DFT results

Formula  Symmetry  measured  Functional  Remark  Result
FeGa2O6Sn  P1  -  HSE06 hybrid DFT  -  calculated least direct gap 1.27 eV; calculated band gap with spin-orbit coupling 1.15 eV
C10H18P2Pb  C2/c  -  r2SCAN+rVV10  -  calculated least direct gap 2.15 eV; calculated band gap with spin-orbit coupling 1.98 eV
MgSnF6  P312  -  HSE06 hybrid DFT  -  calculated least direct gap 7.72 eV; calculated band gap with spin-orbit coupling 7.59 eV; calculated least direct gap with spin-orbit coupling 7.71 eV
FeMg2MoO6  P1  -  HSE06 hybrid DFT  -  calculated least direct gap 1.42 eV
Cu2Ge4O13Sc2  P21/m  -  r2SCAN meta-GGA  -  calculated least direct gap 2.00 eV
CdCu2Se2SiTe2  Fmm2  -  HSE06 hybrid DFT  -  calculated least direct gap 1.18 eV; calculated band gap with spin-orbit coupling 1.06 eV; calculated least direct gap with spin-orbit coupling 1.06 eV
ErKTe2  R-3m  -  HSE06 hybrid DFT  4f levels left out  calculated least direct gap 3.08 eV; calculated band gap with spin-orbit coupling 1.64 eV; calculated least direct gap with spin-orbit coupling 2.68 eV
PSr  P-62m  -  GW (G0W0@r2SCAN)  -  calculated least direct gap 2.15 eV; quasiparticle weight at valence top 0.76; quasiparticle weight at conduction bottom 0.78; calculated band gap with spin-orbit coupling 1.53 eV; calculated least direct gap with spin-orbit coupling 2.13 eV
Ra3HgGe2O8  P-3m1  -  HSE06 hybrid DFT  -  calculated least direct gap 3.46 eV; calculated band gap with spin-orbit coupling 3.20 eV; calculated least direct gap with spin-orbit coupling 3.41 eV
BiCa4SSb  I4mm  -  HSE06 hybrid DFT  -  calculated least direct gap 1.51 eV; calculated band gap with spin-orbit coupling 1.03 eV; calculated least direct gap with spin-orbit coupling 1.18 eV
CaRb2S4Sn2  C2/m  -  HSE06 hybrid DFT  -  calculated least direct gap 1.49 eV; calculated band gap with spin-orbit coupling 1.38 eV; calculated least direct gap with spin-orbit coupling 1.48 eV
Co2NiRb2S4  Fmmm  -  HSE06 hybrid DFT  -  calculated least direct gap 2.32 eV
CaS4TlV  P21/m  -  r2SCAN+rVV10  -  calculated least direct gap 1.61 eV; calculated band gap with spin-orbit coupling 1.57 eV
GdLu7O12  I212121  -  HSE06 hybrid DFT  -  calculated least direct gap 5.25 eV
ordered Hg0.25Zn0.75CO3  R32  -  HSE06 hybrid DFT  -  calculated least direct gap 4.54 eV; calculated band gap with spin-orbit coupling 3.98 eV; calculated least direct gap with spin-orbit coupling 4.54 eV
Au2BaP4  Fddd  -  GW (G0W0@r2SCAN)  -  calculated least direct gap 1.17 eV; quasiparticle weight at valence top 0.77; quasiparticle weight at conduction bottom 0.79; calculated band gap with spin-orbit coupling 0.82 eV; calculated least direct gap with spin-orbit coupling 1.21 eV
ZrP2S6  Fdd2  -  HSE06 hybrid DFT  -  calculated least direct gap 3.04 eV; calculated band gap with spin-orbit coupling 3.00 eV
BrCl4Ta  P-1  -  r2SCAN+rVV10  -  calculated least direct gap 2.76 eV; calculated band gap with spin-orbit coupling 2.64 eV
BBaGaO4  Pccn  -  r2SCAN meta-GGA  -  calculated least direct gap 4.62 eV
BiCl6CsK2  C2/c  -  HSE06 hybrid DFT  -  calculated least direct gap 4.80 eV; calculated band gap with spin-orbit coupling 3.70 eV; calculated least direct gap with spin-orbit coupling 3.73 eV
F7InLi4  F-43m  -  HSE06 hybrid DFT  -  calculated least direct gap 8.11 eV; calculated band gap with spin-orbit coupling 8.10 eV
Cd2Cl9FeRb3  C2/m  -  HSE06 hybrid DFT  -  calculated least direct gap 2.80 eV
X2-yttrium orthosilicate  C2/c  optical gap = 6.69 eV (8 K)  HSE06 hybrid DFT  -  calculated least direct gap 6.51 eV; calculated band gap with spin-orbit coupling 6.51 eV
AgBiC2O6  C2/c  -  HSE06 hybrid DFT  -  calculated least direct gap 4.65 eV; calculated band gap with spin-orbit coupling 3.80 eV; calculated least direct gap with spin-orbit coupling 3.96 eV